HfTiW (space group Imma, no. 74)
functional: PET-OMat-S (machine-learned potential)
K0: 145 GPa

Zr2TiNi (space group P4/mmm)
functional: EAM (force field)
Hill shear modulus: 42.42 GPa
Hill-averaged Young's modulus: 113.5 GPa
C11: 152.4 GPa
C12: 87.06 GPa
C13: 107.1 GPa
C33: 140.3 GPa

NiAsSe (space group Pmn21)
functional: DFT-r2SCAN
atomic volume: 17 Å3/atom
measured: NiAsSe (P213): volume 16.66 Å³/atom (diffraction)

thortveitite-type Lu2Si2O7
functional: HISS+SOC
calculated band gap Eg: 7.5 eV
measured: optical gap 7.15 eV (10 K, exciton peak in synchrotron VUV luminescence excitation)

Ti2CuPdGa2 (space group P-6m2, no. 187)
functional: PET-OMAD-S (machine-learned potential)
Hill shear modulus: 53.80 GPa
Hill-averaged Young's modulus: 142.2 GPa
C11: 247.5 GPa
C12: 108.4 GPa
C13: 85.52 GPa
C33: 169.1 GPa

ordered Mg0.25Cd0.25Hg0.5Te (space group P3m1, no. 156)
functional: DFT-PBEsol
K0: 40 GPa

ZnSnSb2 (space group I-42d), +3.6% biaxial strain in the (001) plane, other dimensions held
functional: DFT-r2SCAN
E_strain: 24.53 meV atom⁻¹
⟨σ∥⟩ (tension positive): 3.202 GPa

Ga5PN3Sb (space group R3m)
functional: PET-OMAD-S (machine-learned potential)
atomic volume: 16 Å3/atom

NbCu (space group P4/mmm, no. 123)
functional: vdW-DF3-opt2
atomic volume: 15 Å3/atom

LiBaScAs2 (space group I-4m2, no. 119), at the lattice parameters of LiBaScP2
functional: DFT-HSE06
calculated smallest direct gap: 1.442 eV

Pb4SnSe3Te2 (space group R3m, no. 160)
functional: optB88-vdW
hole eff. mass (directional harmonic avg.): 0.126 m_e

Pb2AlNbO6 (space group Pmm2, no. 25)
functional: DFT-PBEsol
E_f: -2.2 eV atom⁻¹